formula  space group  system  method  remark  result  measured
Ta2Co6C  Fm-3m  -  r2SCAN  -  largest site-resolved magnetic moment 0.51 μB; saturation magnetic polarisation J$_s$ 0.00 T; Fermi-level spin polarization magnitude 0.00 %; energy advantage of parallel spin alignment over the best alternative arrangement -4 meV per magnetic atom  -
SrSi$_6$N$_8$  Imm2, orthorhombic  -  fully quasi-harmonic phonons in HSE06 (with r²SCAN's k-mesh correction)  -  HSE06 fully quasi-harmonic mean linear CTE at 300 K 3.3 ×10⁻⁶ K⁻¹  -
Mg$_2$TeS  I$\bar{4}$2d, tetragonal  -  DD-r²SCANH with spin-orbit coupling  -  calculated band gap E$_g$ 4.16 eV  -
cementite (Fe$_3$C)  -  (110) surface  r2SCAN  -  work function φ 4.47 eV  -
MnFe3Al4  P4/mmm  -  PBEsol  the magnetic order is undecided  largest site-resolved magnetic moment 2.11 μB; saturation magnetic polarisation J$_s$ 0.04 T; Fermi-level spin polarization magnitude 50 %; energy advantage of parallel spin alignment over the best alternative arrangement -2 meV per magnetic atom  -
As$_8$Se$_3$  R$\bar{3}$m, rhombohedral  -  r²SCAN+D4  -  spectral width of the hyperbolic region 0.00 eV; CIELAB chroma 3; lightness L* 80; CIE a* -1; b* -3; integrated solar absorptance A$_{sol}$ of an optically flat surface 47 %  -
CaHg$_2$  P6/mmm, hexagonal  -  r2SCAN  -  density 9.68 g/cm3; decomposition energy ΔE$_d$ (compound minus competing phases) -31 meV atom⁻¹; total density of states (TDOS) at E$_F$ 0.42 per eV per atom  -
CaTa2O6  Pnma  -  HSE06  -  magnetic moment 0.00 μ_B/atom  -
LaMg$_4$Cu(11$\bar{2}$0)  P$\bar{6}$2m, hexagonal  -  r2SCAN  -  γ$_{surf}$ 0.91 J m⁻²  -
RbEr2Cu3S5  Cmcm  -  r2SCAN  -  density 5.78 g/cm3; decomposition energy ΔE$_d$ (compound minus competing phases) -5 meV atom⁻¹  -
GaSn$_2$Bi  R3m, rhombohedral  -  r²SCAN+rVV10  -  enthalpy of formation 0.02 eV/atom  -
Hf$_2$Ta$_2$C$_3$  C2/m, monoclinic  -  r2SCAN  with spin-orbit coupling  decomposition energy ΔE$_d$ (compound minus competing phases) 43 meV atom⁻¹  -
Fe$_5$Co$_4$  I4/mmm, tetragonal  -  r2SCAN  -  largest site-resolved magnetic moment 3.02 μB; saturation magnetic polarisation J$_s$ 2.44 T; Fermi-level spin polarization magnitude 40 %; energy advantage of parallel spin alignment over the best alternative arrangement 207 meV per magnetic atom  -
ZnSe  P63mc  -  HSE06  -  κ$_L$ along the highest-κ$_L$ direction (BTE, HSE06, 300 K) 15.69 W m⁻¹ K⁻¹  -
ZnIn$_2$SnAs$_4$  I$\bar{4}$2m, tetragonal  -  r2SCAN  -  atomic volume 26.9 Å³/atom  -
Mg$_3$V$_2$O$_8$  Cmce, orthorhombic  -  HSE06, without spin-orbit coupling  -  calculated photodiode E$_g$ 4.96 eV  -
MoCo$_3$(11$\bar{2}$2)  P$\bar{6}$m2, hexagonal  -  r2SCAN  -  work function φ 4.17 eV  -
ZrTa$_2$C$_3$  Immm, orthorhombic  -  r2SCAN  -  density 11.60 g/cm3; decomposition energy ΔE$_d$ (compound minus competing phases) 10 meV atom⁻¹; total density of states (TDOS) at E$_F$ 0.27 per eV per atom  -
Zn4Te3S  Pmn21  -  HSEsol  -  magnetic moment 0.00 μ_B/atom  -
Ru8Os  I4/mmm  -  r2SCAN  -  atomic volume 13.6 Å³/atom  -
Hf$_3$ZrN  Cm, monoclinic  -  r²SCAN+rVV10  -  compression modulus 140 GPa  -
Mg$_2$ZnTe$_3$  Cc, monoclinic  -  r²SCAN+rVV10  -  density 4.35 g/cm3; decomposition energy ΔE$_d$ (compound minus competing phases) 14 meV atom⁻¹; cohesive energy of the solid 2.99 eV/atom  -
SrNb2O6  P21/c  -  r2SCAN  -  aa component of the lattice thermal conductivity tensor at 300 K (BTE with r2SCAN force constants) 5.08 W m⁻¹ K⁻¹; component of the lattice thermal conductivity tensor along b at 300 K (DFT-r2SCAN, BTE) 3.60 W m⁻¹ K⁻¹; c-axis lattice thermal conductivity at 300 K from the Boltzmann transport equation with r2SCAN 3.56 W m⁻¹ K⁻¹; phonon MFP at 50% of cumulative κ$_L$ at 300 K from the Boltzmann transport equation with r2SCAN 22.2 nm; isotropic average of the lattice thermal conductivity tensor at 300 K without isotopic disorder (phonon Boltzmann equation, r2SCAN meta-GGA) 4.08 W m⁻¹ K⁻¹; four-phonon contribution to the total scattering rate of heat-carrying phonons at 300 K (BTE, r2SCAN) 4.0 %  -
Fe7Ga  I4/mmm  (114) surface  r2SCAN  -  work function φ 4.76 eV  -
MgZnGa$_2$  Pnma, orthorhombic  -  phonons alone in r²SCAN, at 300 K  -  electron MFP at 300 K from r²SCAN 8.8 nm  -
AgMg$_2$InSe$_4$(11$\bar{2}$)  Cm, monoclinic  -  r²SCAN+rVV10  -  γ$_{surf}$ 0.57 J m⁻²  -
BaAu2Cd3  C2/m  -  r2SCAN  -  density 9.36 g/cm3; decomposition energy ΔE$_d$ (compound minus competing phases) 39 meV atom⁻¹; cohesive energy of the solid 2.47 eV/atom; total density of states (TDOS) at E$_F$ 0.38 per eV per atom  -
Mn$_2$GaPaO$_6$  R3, rhombohedral  -  HSE06  -  calculated band gap E$_g$ 3.70 eV  -
BaLa$_2$O$_4$(111)  Fd$\bar{3}$m, cubic  -  r2SCAN  perhaps lowered by a distortion  γ$_{surf}$ 0.87 J m⁻²  -
ZnSiSb2  I-42d  -  r²SCAN+rVV10  -  aa component of the lattice thermal conductivity tensor at 300 K (BTE with r2SCAN force constants) 21.78 W m⁻¹ K⁻¹; component of the lattice thermal conductivity tensor along b at 300 K (DFT-r2SCAN, BTE) 21.78 W m⁻¹ K⁻¹; c-axis lattice thermal conductivity at 300 K from the Boltzmann transport equation with r2SCAN 20.45 W m⁻¹ K⁻¹; phonon MFP at 50% of cumulative κ$_L$ at 300 K from the Boltzmann transport equation with r2SCAN 427.1 nm; isotropic average of the lattice thermal conductivity tensor at 300 K without isotopic disorder (phonon Boltzmann equation, r2SCAN meta-GGA) 21.88 W m⁻¹ K⁻¹; four-phonon contribution to the total scattering rate of heat-carrying phonons at 300 K (BTE, r2SCAN) 15.1 %  -
LaAs$_2$  P2$_1$/c, monoclinic  -  HSE06  -  atomic volume 25.1 Å³/atom  LaAs2 (Cc): volume = 24.90 Å³/atom (295 K, diffraction)
AlB2-type ScB2  P6/mmm  -  isotropic Eliashberg theory in r²SCAN  -  superconducting critical temperature T$_c$ from the isotropic Eliashberg equations 0.1 K  -